| Formula | Space group | System | observed | Functional | Remark | Result |
|---|---|---|---|---|---|---|
| Mg2ZnAs2 | P3m1 | - | - | DFT (r2SCAN) | - | volume 20 Å³ per atom |
| ZrSnO4 | Pc | - | - | DFT (PBEsol) | - | formation energy -2.6 eV per atom |
| wurtzite AlAs | P63mc | - | AlAs (zinc blende, F-43m): highest zone-centre phonon 363 cm⁻¹ (Raman) | DFT (PBEsol) | without LO-TO splitting | highest zone-center phonon frequency 357 cm⁻¹ |
| BeHF | I2_12_12_1 | under biaxial strain of -3% in the (100) plane | - | r2SCAN+D3(BJ) | - | static dielectric constant 4 |
| ZnCdSn3O8 | Cm | - | - | DFT (PBEsol) | - | lowest optical phonon at the zone centre (negative if imaginary) 96.89 cm⁻¹ |
| Fe2InB2 | Cmmm | - | - | PBEsol+SOC | - | net magnetic moment 0.0 μB per atom |
| In2Ga2P3Sb | R3m | at the lattice parameters of In2Ga2As3Sb | - | DFT-LDA | - | calculated band gap 0.0 eV |
| TiRh2 | P2/m | - | - | r2SCAN+rVV10 | - | density of states within about 0.4 eV of the Fermi level 0.644 states/eV per atom |